Task: estimate the r²SCAN result for KTaO3 (Pm-3m) (remark: of the electrons alone, at long wavelengths).
Answer: n 2.22 and double refraction 0.000
In experiments on it, the refractive index is 2.2256 (single crystal, at 633 nm, refractive index at 1539 nm).

Q: What does r²SCAN0 give for rock-salt CaO (Fm-3m) (remark: of the electrons alone, at long wavelengths)?
A: The n is 1.79 and the double refraction is 0.000.
Experimentally, it has a refractive index of 1.83 (at 589.3 nm, 293 K).

Task: estimate the DFT-LDA result for orthorhombic MgTe2O5 (Pbcn, No. 60) (remark: of the electrons alone, at long wavelengths).
Answer: n 2.20 and double refraction 0.220

Task: estimate the r²SCAN result for triclinic Ag6Mo10O33 (P-1, No. 2) (remark: of the electrons alone, at long wavelengths).
Answer: n 2.24 and double refraction 0.173

Q: What does HSEsol give for double perovskite La2MgTiO6 (remark: of the electrons alone, at long wavelengths)?
A: The n is 2.12 and the double refraction is 0.0312.

Task: estimate the GGA-PBE result for perovskite BaZrS3 (Pnma, No. 62) (remark: of the electrons alone, at long wavelengths).
Answer: n 3.08 and double refraction 0.0343

Task: estimate the GGA-PBEsol result for cubic PbF2 (Fm-3m, No. 225) (remark: of the electrons alone, at long wavelengths).
Answer: n 1.85 and double refraction 0.000
As measured, it has a refractive index of 1.7415 (cubic, single crystal, at 1000 nm).

Q: What does GGA-PBEsol give for fluorite-type SrCl2 (Fm-3m, No. 225) (structure relaxed with r2SCAN+rVV10) (remark: on the structure from r²SCAN+rVV10, of the electrons alone, at long wavelengths)?
A: The n is 1.73 and the double refraction is 0.000.
In experiments on it, the refractive index is 1.65 (at 589 nm).

Task: estimate the HSE result for chalcopyrite ZnSiP2 (I-42d, No. 122) (remark: of the electrons alone, at long wavelengths).
Answer: n 2.98 and double refraction 0.00664
As measured, it has a refractive index of 3.06 (at 900 nm, in the basal plane, 300 K) and a size of the birefringence of 0.007 (at 2066 nm, 300 K).

Q: What does BLYP give for GaP (remark: of the electrons alone, at long wavelengths)?
A: The n is 3.36 and the double refraction is 0.000.
In experiments on it, the refractive index is 3.3495 (at 600 nm, minimum deviation in a prism).

Task: estimate the PBE0 result for orthorhombic Bi2ZnB2O7 (Pba2, No. 32) (remark: of the electrons alone, at long wavelengths).
Answer: n 2.00 and double refraction 0.0672

Task: estimate the GGA-PBE result for cubic NaClO3 (P213, No. 198) (remark: of the electrons alone, at long wavelengths).
Answer: n 1.53 and double refraction 0.000
Measurements on it find a refractive index of 1.5151 (G0_3, at 589 nm).

Q: What does HSEsol give for rock-salt EuS (remark: of the electrons alone, at long wavelengths)?
A: The n is 2.67 and the double refraction is 0.000.
In experiments on EuS (Fm-3m), the refractive index is 2.42 (cubic, at 4f-5d absorption edge).

Task: estimate the DFT-LDA result for tetragonal spinel LiZnNbO4 (P4322, No. 95) (remark: of the electrons alone, at long wavelengths).
Answer: n 2.15 and double refraction 0.0419

Task: estimate the r²SCAN result for B1 NaBr (r2SCAN-D4 optimized structure) (remark: of the electrons alone, at long wavelengths).
Answer: n 1.65 and double refraction 0.000
In experiments on it, the refractive index is 1.616 (at 2000 nm).

Q: What does HSE06+D3 give for cubic double perovskite Ba2MgWO6 (remark: of the electrons alone, at long wavelengths)?
A: The n is 2.02 and the double refraction is 0.000.

Task: estimate the r²SCAN result for villiaumite (NaF) (remark: of the electrons alone, at long wavelengths).
Answer: n 1.35 and double refraction 0.000
When it is measured, the refractive index is 1.3255 (at 589 nm, 293 K).

Q: What does r²SCAN+U with independent particles and G0W0's gap, at long wavelengths give for spinel CoCr2O4 (r2SCAN+U relaxed structure)?
A: The n is 2.27 and the double refraction is 0.000.

Q: What does B3LYP give for triclinic K2Mo2O7 (P-1, No. 2) (remark: of the electrons alone, at long wavelengths)?
A: The n is 1.70 and the double refraction is 0.186.

Task: estimate the GGA-PBEsol result for beta-Ga2O3 (C2/m, No. 12) (remark: of the electrons alone, at long wavelengths).
Answer: n 2.04 and double refraction 0.0277
Experimentally, Ga2O3 (C2/m) has a refractive index of 1.92 (at 589 nm).

Task: estimate the r²SCAN result for chalcopyrite ZnSiAs2 (I-42d) (on the r2SCAN+D4 structure) (remark: of the electrons alone, at long wavelengths).
Answer: n 3.31 and double refraction 0.0323
In the lab, it shows a refractive index of 3.19 (chalcopyrite, at 10600 nm).

Q: What does HSE give for beta-Mg2Si (remark: of the electrons alone, at long wavelengths)?
A: The n is 3.59 and the double refraction is 0.000.
Experiment gives it a refractive index of 4 (at 550 nm, approximate value).

Q: What does r²SCAN0 give for beryllonite (NaBePO4) (remark: of the electrons alone, at long wavelengths)?
A: The n is 1.53 and the double refraction is 0.00930.
When it is measured, the refractive index is 1.558 (beryllonite, at 589 nm, single listed index) and the size of the birefringence is 0.009 (beryllonite, single crystal, at 589 nm).

Q: What does B3LYP give for monoclinic SmPO4 (remark: of the electrons alone, at long wavelengths)?
A: The n is 1.77 and the double refraction is 0.0662.